Ba2LaCu2NbO8 [I4/mcm] by DFT (r2SCAN) => formation energy -2.60 eV per atom
RbBiSiS4 [P21/c], electrons by HSE06+SOC => 300 K Seebeck coefficient when doped to 1e+18 carriers per cubic centimeter -545 μV/K, 300 K Seebeck coefficient when doped to 1e+19 carriers per cubic centimeter -348 μV/K, 300 K Seebeck coefficient when doped to 1e+20 carriers per cubic centimeter -160 μV/K, 300 K Seebeck coefficient when doped to 1e+21 carriers per cubic centimeter -25 μV/K
ScRhSb [F-43m] by DFT (r2SCAN) => relative increase in electrical resistivity with temperature at room temperature 0.36 % per K, electrical resistivity at 77 K 4.6 μΩ-cm, electrical resistivity ρ at room temperature of a 8 nm wire oriented along the most favourable of the three axes 46 μΩ-cm, current-weighted average electron MFP ⟨ℓ⟩ at room temperature 4.5 nm, Drude relaxation time at room temperature 8.6 fs, electron thermal conductivity k_e at room temperature (WF law) 25 W/(m·K)
MgHgZn2Se4 [I-42m] by hybrid DFT (HSE06) => ε_inf 6.12, refractive index 2.47, birefringence 0.015, reflectivity below the band gap 0.180, electronic polarizability 29.9 Å³ per formula unit
macedonite (PbTiO3), temp. 600 K by DFT (r2SCAN) => third- to second-order force ratio F_3/F_2 in percent at classical thermal displacements 21, percentage contribution of four-phonon processes to the scattering of heat-carrying phonons 24, coherence contribution to lattice thermal conductivity in percent 20
Gd2Mo2O7 [I41/a] by r²SCAN+U => slope of ω(P) for the highest-energy phonon 4.3 cm-1/GPa, γ_i of the highest-frequency mode 1.14, minimum mode Grüneisen parameter γ_min (ω ≥ 50 cm-1) 0.55, elastic bulk modulus 194 GPa [measured: Gd2Mo2O7 (Fd-3m): bulk modulus = 151.8 GPa (powder, 295 K, synchrotron XRD in a diamond anvil cell)]
As2TeSe2 [R3m], holes by r²SCAN+SOC (remark: The undoped crystal's own electrons and holes change the coefficient by 10 μV/K or more up to 10¹⁸ per cm³ at 600 K and up to 10¹⁹ at 900 K, and the second set's often at heavier doping and lower temperature too. Those values, of which some even have their sign reversed, hang on the gap, and on giving electrons and holes the same relaxation time. r2SCAN usually makes a gap too narrow. HSE06 gives these bands a gap of 0.69 eV) => 600 K Seebeck coefficient when doped to 1e+18 carriers per cubic centimeter 410 μV/K, 600 K Seebeck coefficient when doped to 1e+19 carriers per cubic centimeter 458 μV/K, 600 K Seebeck coefficient when doped to 1e+20 carriers per cubic centimeter 270 μV/K, 600 K Seebeck coefficient when doped to 1e+21 carriers per cubic centimeter 108 μV/K
BaCu(CO3)F2 [P63/m] by DFT (r2SCAN) => c_V(298 K) 0.489 J/(g K)
Bi3SbTe6 [R-3m], holes by HSE06+SOC => 300 K Seebeck coefficient when doped to 1e+18 carriers per cubic centimeter 214 μV/K, 300 K Seebeck coefficient when doped to 1e+19 carriers per cubic centimeter 255 μV/K, 300 K Seebeck coefficient when doped to 1e+20 carriers per cubic centimeter 110 μV/K, 300 K Seebeck coefficient when doped to 1e+21 carriers per cubic centimeter 30 μV/K
InSbS [C2/m], temp. 300 K by r²SCAN+rVV10 => median velocity of phonons carrying heat along the best-conducting direction 1.4 km/s, median phonon scattering time for heat-carrying modes in the direction of best heat conduction 24 ps
Mg2PdF8 [C2/m] by DFT (r2SCAN) => average self-force constant of Mg 167 N/m, average self-force constant of Pd 782 N/m, average self-force constant of F 152 N/m
Ba4Ir3TaO12 [R-3m] by DFT (r2SCAN) => NN Ta–O separation 1.99 Å, NN Ir–O separation 2.03 Å, NN Ba–O separation 2.77 Å
beta-NaFeO2-type MgSiN2, holes by PBEsol on HSE06 bands => total density-of-states effective mass at room temperature 3.0 mₑ, band-edge effective density of states at room temperature 13 ×10¹⁹ per cm³, calculated Seebeck coefficient S at room temperature and 1 × 10¹⁸ cm⁻³ 590 μV/K, PF_max (model, 300 K) 14 μW/(cm K²), ε_inf 3.90, low-frequency dielectric constant ε(0) 8.3
ScAlCr2O6 [R3], temp. 300 K by r²SCAN+U => median phonon mean free path for heat conduction 76 nm, median heat-carrier speed 4.7 km/s, thermal-conductivity-weighted median phonon lifetime 14 ps
K2YF5 [Pnma], electrons by HSE06+SOC => 900 K Seebeck coefficient when doped to 1e+18 carriers per cubic centimeter -559 μV/K, 900 K Seebeck coefficient when doped to 1e+19 carriers per cubic centimeter -362 μV/K, 900 K Seebeck coefficient when doped to 1e+20 carriers per cubic centimeter -179 μV/K
VOF3 [P21/c], temp. 300 K by r²SCAN+rVV10 => third- to second-order force ratio F_3/F_2 in percent at classical thermal displacements 15, percentage contribution of four-phonon processes to the scattering of heat-carrying phonons 13, coherence contribution to lattice thermal conductivity in percent 13